## Tl₂PtCl₄Br₂ (I4/mmm, No. 139)
HSE06 results
calculated widest gap in the density of states around E_F: 2.240 eV
calculated HOMO-LUMO gap: 2.240 eV

## TiFeTe (F-43m), neutral Te-on-Fe antisite, 48-atom cell
CAM-B3LYP results
calculated widest gap in the density of states around E_F: 3.612 eV
calculated HOMO-LUMO gap: 3.612 eV

## post-perovskite MgGeO₃ (Cmcm, No. 63), Ti on the Ge site, 1 in 6
r²SCAN+rVV10 results
calculated widest gap in the density of states around E_F: 3.112 eV
calculated HOMO-LUMO gap: 3.112 eV
measured: undoped MgGeO3 (Pbca): optical gap = 5.68 eV (polycrystal, 295 K, diffuse reflectance)

## cesium rubidium palladium selenide CsRbPdSe₂ (Imm2, No. 44), neutral O in an interstitial position, 35-atom cell
DD-r²SCANH results
calculated widest gap in the density of states around E_F: 2.285 eV
calculated HOMO-LUMO gap: 2.285 eV

## zinc-blende GaN (F4̄3m, No. 216), neutral N vacancy, 32-atom cell
PBEsol results
calculated widest gap in the density of states around E_F: 2.457 eV
calculated HOMO-LUMO gap: 0.000 eV
measured: undoped GaN (zincblende, F-43m): band gap = 3.23 eV (298 K)

## Ge₆STe₅ (Pm, No. 6), neutral Te vacancy (site 4 of 5), 24-atom cell
HSE06 results
calculated widest gap in the density of states around E_F: 0.688 eV
calculated HOMO-LUMO gap: 0.688 eV

## CaPdBN (P4/nmm), Ba substituting for Ca, 1 in 16
HSE06 results
calculated widest gap in the density of states around E_F: 0.302 eV
calculated HOMO-LUMO gap: 0.302 eV

## Na2LiIrCl6 (R3), Pb substituting for Na (site 1 of 2), 1 in 8
mBEEF results
calculated widest gap in the density of states around E_F: 2.045 eV
calculated HOMO-LUMO gap: 0.000 eV

## manganese nickel fluoride MnNiF₆ (R3̄, No. 148), Ti on the Mn site, 1 in 4
HSE06 results
calculated widest gap in the density of states around E_F: 3.492 eV
calculated HOMO-LUMO gap: 3.492 eV
total spin magnetic moment of the cell: 17 μB
largest single-site spin moment (m_max): 2.951 μB

## ReSeTe, neutral Te antisite on the Se site (site 2 of 2) in a sheet, 36-atom cell
HSE12s+SOC results
calculated widest gap in the density of states around E_F: 1.451 eV
calculated HOMO-LUMO gap: 1.451 eV

## thortveitite-type In2Ge2O7 (C2/m), P substituting for In, 1 in 6
HSE06 results
calculated widest gap in the density of states around E_F: 2.794 eV
calculated HOMO-LUMO gap: 2.794 eV
measured: undoped In2Ge2O7 (C2/m): band gap = 4.43 eV

## indium aluminum nitride InAl₃N₄ (P2₁, No. 4), neutral In antisite on the Al site (site 1 of 3), 32-atom cell
HSE06 results
calculated widest gap in the density of states around E_F: 3.721 eV
calculated HOMO-LUMO gap: 3.721 eV

## Cd₄Hg₂S₅Se (P3m1, No. 156)
rSCAN results
calculated widest gap in the density of states around E_F: 0.304 eV
calculated HOMO-LUMO gap: 0.304 eV

## barium copper vanadium sulfide Ba₂Cu₃VS₆ (C2/c, No. 15)
HSE06 results
calculated widest gap in the density of states around E_F: 1.552 eV
calculated HOMO-LUMO gap: 1.552 eV

## GeAs₂Te₄ (R3̄m, No. 166), Fe on the Ge site, 14.3% Fe
LDA results
remark: doubtful
calculated widest gap in the density of states around E_F: 0.253 eV

## kesterite-type Cu₂ZnGeTe₄, Ga on the Cu site (site 1 of 2), 1 in 10
revM06 results
remark: doubtful
calculated widest gap in the density of states around E_F: 1.146 eV
calculated HOMO-LUMO gap: 1.146 eV